Crystal  Space group  Case  Functional  Result  observed
Ir$_2$CoPt  P4mm  ferromagnetic alignment  PBEsol  unit-cell parameter a 2.692 angstrom; c-axis length 7.421 angstrom; mass density 19.71 g/cm3; nearest-neighbor distance averaged over all atoms 2.610 angstrom  -
87R-SiC  R3m  -  HSE06  unit-cell parameter a 3.074 angstrom; c-axis length 218.7 angstrom; mass density 3.238 g/cm3; nearest-neighbor distance averaged over all atoms 1.882 angstrom  a = 3.079, c = 219.1 Å (87R); SiC (phase not stated): density 3200 kg/m³ (filament)
VZnGa$_2$  I-4m2  +2.4% [001] uniaxial strain  r2SCAN  unit-cell parameter a 3.630 angstrom; c-axis length 8.803 angstrom; mass density 7.323 g/cm3; nearest-neighbor distance averaged over all atoms 2.567 angstrom; shortest Zn–neighbor distance in the first coordination shell 2.567 angstrom; longest Zn–neighbour distance in the first coordination sphere 2.853 angstrom  -
Pd$_7$Ag  Fm-3m  -  r2SCAN  unit-cell parameter a 7.862 angstrom; mass density 11.66 g/cm3; nearest-neighbor distance averaged over all atoms 2.780 angstrom  -
Ti6W5Ru  Immm  -  r2SCAN  unit-cell parameter a 4.447 angstrom; b lattice parameter 6.364 angstrom; c-axis length 13.29 angstrom; mass density 11.54 g/cm3; nearest-neighbor distance averaged over all atoms 2.698 angstrom  -
FeBi$_2$PbO$_6$  R3  100% unlike-species pairs, R3 ordering  r2SCAN  unit-cell parameter a 5.864 angstrom; c-axis length 14.62 angstrom; mass density 8.890 g/cm3; nearest-neighbor distance averaged over all atoms 2.109 angstrom  -
HgZn$_4$S$_3$Se$_2$  Imm2  biaxially strained by -2.4% in the (100) plane  HSE06  unit-cell parameter a 4.053 angstrom; b lattice parameter 3.878 angstrom; c-axis length 27.63 angstrom; mass density 5.478 g/cm3; nearest-neighbor distance averaged over all atoms 2.388 angstrom; shortest Zn–neighbor distance in the first coordination shell 2.334 angstrom  -
FeCo$_3$Pt  P2$_1$/m  -  PBEsol  unit-cell parameter a 5.675 angstrom; b lattice parameter 3.597 angstrom; c-axis length 5.714 angstrom; mass density 12.18 g/cm3; nearest-neighbor distance averaged over all atoms 2.436 angstrom; angle β between the conventional lattice vectors a and c 90.71 degrees  -
NaLiSc$_2$S$_4$  P3m1  -  HSE06  unit-cell parameter a 3.709 angstrom; c-axis length 25.84 angstrom; mass density 2.676 g/cm3; nearest-neighbor distance averaged over all atoms 2.629 angstrom; shortest Sc–neighbor distance in the first coordination shell 2.579 angstrom; longest Sc–neighbour distance in the first coordination sphere 2.591 angstrom  -
WMo$_3$Se$_3$Te$_5$  P3m1  biaxially strained by +3% in the (0001) plane  rev-vdW-DF2  unit-cell parameter a 3.551 angstrom; c-axis length 26.96 angstrom; mass density 7.597 g/cm3; nearest-neighbor distance averaged over all atoms 2.664 angstrom; shortest W–neighbor distance in the first coordination shell 2.739 angstrom; longest W–neighbour distance in the first coordination sphere 2.740 angstrom  -
TaCu5  P-62m  +2% uniaxial strain along [0001]  r2SCAN  unit-cell parameter a 4.470 angstrom; c-axis length 4.432 angstrom; mass density 10.80 g/cm3; nearest-neighbor distance averaged over all atoms 2.571 angstrom; shortest Ta–neighbor distance in the first coordination shell 2.581 angstrom; longest Ta–neighbour distance in the first coordination sphere 2.683 angstrom  -
AgPbTeF  P4/nmm  -  PBEsol  unit-cell parameter a 4.216 angstrom; c-axis length 9.793 angstrom; mass density 8.809 g/cm3; nearest-neighbor distance averaged over all atoms 2.713 angstrom  -
YPd5Se  P4/mmm  +3% uniaxial strain along [001]  r2SCAN  unit-cell parameter a 4.078 angstrom; c-axis length 7.355 angstrom; mass density 9.504 g/cm3; nearest-neighbor distance averaged over all atoms 2.669 angstrom; shortest Pd–neighbor distance in the first coordination shell 2.584 angstrom; longest Pd–neighbour distance in the first coordination sphere 2.920 angstrom  -
TaCoSe$_5$  Cmcm  +2.25% [100] uniaxial strain  r2SCAN+rVV10  unit-cell parameter a 3.461 angstrom; b lattice parameter 12.15 angstrom; c-axis length 13.96 angstrom; mass density 7.180 g/cm3; nearest-neighbor distance averaged over all atoms 2.422 angstrom; shortest Se–neighbor distance in the first coordination shell 2.346 angstrom  -
CaMgCoGa$_2$  P4/mmm  -  PBEsol  unit-cell parameter a 4.552 angstrom; c-axis length 4.697 angstrom; mass density 4.483 g/cm3; nearest-neighbor distance averaged over all atoms 2.479 angstrom  -
MnRuIr$_4$  P2/m  -  PBEsol  unit-cell parameter a 4.627 angstrom; b lattice parameter 2.684 angstrom; c-axis length 6.536 angstrom; mass density 18.92 g/cm3; nearest-neighbor distance averaged over all atoms 2.616 angstrom; angle β between the conventional lattice vectors a and c 90.25 degrees  -
Ga$_2$AlTe$_4$  Fmm2  -  PBEsol  unit-cell parameter a 8.408 angstrom; b lattice parameter 9.517 angstrom; c-axis length 10.73 angstrom; mass density 5.238 g/cm3; nearest-neighbor distance averaged over all atoms 2.651 angstrom  -
Ga$_2$S$_2$Te  I4$_1$md  biaxially strained by -3% in the (110) plane  HSE06  unit-cell parameter a 7.117 angstrom; c-axis length 9.945 angstrom; mass density 4.373 g/cm3; nearest-neighbor distance averaged over all atoms 2.334 angstrom; shortest Ga–neighbor distance in the first coordination shell 2.278 angstrom; longest Ga–neighbour distance in the first coordination sphere 2.558 angstrom  -
Ga$_5$AlAs$_4$Sb$_2$  P3m1  -  r2SCAN  unit-cell parameter a 4.107 angstrom; c-axis length 20.36 angstrom; mass density 5.130 g/cm3; nearest-neighbor distance averaged over all atoms 2.490 angstrom; shortest Al–neighbor distance in the first coordination shell 2.492 angstrom; longest Al–neighbour distance in the first coordination sphere 2.677 angstrom  -
NbMoIr6  P-6m2  -  r2SCAN  unit-cell parameter a 5.533 angstrom; c-axis length 4.424 angstrom; mass density 19.00 g/cm3; nearest-neighbor distance averaged over all atoms 2.722 angstrom; shortest Ir–neighbor distance in the first coordination shell 2.712 angstrom; longest Ir–neighbour distance in the first coordination sphere 2.821 angstrom  -
Hg$_2$Cd$_3$Se$_3$Te$_2$  R3m  -  r2SCAN  unit-cell parameter a 4.475 angstrom; c-axis length 54.68 angstrom; mass density 6.465 g/cm3; nearest-neighbor distance averaged over all atoms 2.717 angstrom  -
C$_{18}$H$_{22}$Al$_2$O$_4$Se$_2$  P-1  -  HSE06+D3  unit-cell parameter a 7.184 angstrom; b lattice parameter 8.133 angstrom; c-axis length 9.796 angstrom; mass density 1.600 g/cm3; nearest-neighbor distance averaged over all atoms 1.185 angstrom; shortest Se–neighbor distance in the first coordination shell 1.900 angstrom  a = 7.582, b = 7.859, c = 9.786 Å (single crystal, 163 K, single-crystal X-ray diffraction, on the paper's own axes)
La$_4$PtSeS$_2$  P2/m  -  r2SCAN  unit-cell parameter a 7.404 angstrom; b lattice parameter 4.176 angstrom; c-axis length 7.457 angstrom; mass density 6.848 g/cm3; nearest-neighbor distance averaged over all atoms 2.953 angstrom  -
ScCoTiSi$_2$  C2/m  biaxially strained by +1% in the (100) plane  r2SCAN  unit-cell parameter a 9.503 angstrom; b lattice parameter 3.927 angstrom; c-axis length 9.279 angstrom; mass density 4.604 g/cm3; nearest-neighbor distance averaged over all atoms 2.423 angstrom; shortest Co–neighbor distance in the first coordination shell 2.231 angstrom  -